First-principles data

| Crystal | Symmetry | System | Method | Atomic volume [Å^3/atom] | experiment |
|---|---|---|---|---|---|
| Nb6InBi | #200 | - | r²SCAN | 19.0 | - |
| Ru16Si15Sb | #225 | - | r²SCAN | 12.7 | - |
| CaNbO4 | P-1 | - | r²SCAN | 14.1 | - |
| Ca3Ni4Ge4 | #217 | - | r²SCAN | 17.6 | - |
| KLaAu2Sb2 | #164 | - | r²SCAN | 29.4 | - |
| BiInTe | #164 | - | r2SCAN+rVV10 | 36.6 | - |
| In5As3S3 | #8 | - | r2SCAN+rVV10 | 27.4 | - |
| Cu3InTe4 | #121 | - | r²SCAN | 27.4 | - |
| Ca7Mg24ZnO32 | #69 | - | r2SCAN0 | 10.2 | - |
| Zr6ON | #155 | - | PBEsol | 17.6 | - |
| Na2Pb2S3 | #164 | - | r2SCAN+rVV10 | 24.8 | - |
| Sr2NiTeO6 | #2 | - | r²SCAN | 12.4 | Sr2NiTeO6 (C2/m): volume = 12.33 Å³/atom (diffraction) |
| CuNi3O6 | #2 | - | r²SCAN | 10.2 | - |
| Zr36Pb12O11N | #10 | ISPIN = 1 | r²SCAN | 18.7 | - |
| MnPt3B | #221 | - | r²SCAN | 14.6 | - |
| Bi14Te13S8 | #146 | - | r2SCAN+rVV10 | 31.6 | - |
| Hf3TiN2 | Pm | - | r²SCAN | 14.6 | - |
| Rh4Sn5 | #116 | - | r2SCAN+rVV10 | 19.5 | - |
| PrPdSb | #194 | - | PBEsol | 23.9 | - |
| Ba17PbCr12S36 | #5 | - | HSE06 | 23.6 | - |
| USb2O6 | C2/m | - | r2SCAN+rVV10 | 14.7 | volume = 14.96 Å³/atom (diffraction) |
| zircon-type ScAsO4 | - | - | r2SCAN+rVV10 | 11.4 | - |
| Ca3Pd2Ga9 | #71 | - | r2SCAN+rVV10 | 18.2 | - |
| B1 YAs | - | ISPIN = 1 | r2SCAN+rVV10 | 24.4 | YAs (Fm-3m): volume = 24.21 Å³/atom (diffraction) |
| Ba7NiTa16O48 | #5 | ISPIN = 1 | B3LYP | 15.9 | - |
| CaV2O6 | #12 | - | r2SCAN+U | 14.2 | - |
| Ba2N | #166 | - | r²SCAN | 35.6 | volume = 35.03 Å³/atom (293 K, diffraction) |
| Fe3Co4 | #139 | - | r²SCAN | 11.3 | - |
| Ba15SrTi24O64 | #8 | - | r²SCAN | 14.4 | - |
| Sc6Pt5Ga | #65 | - | r²SCAN | 17.9 | - |
| CuGa5S8 | #216 | - | r²SCAN | 18.4 | - |
| Cu32Hg15BeO64 | #82 | - | r2SCAN+U | 10.9 | - |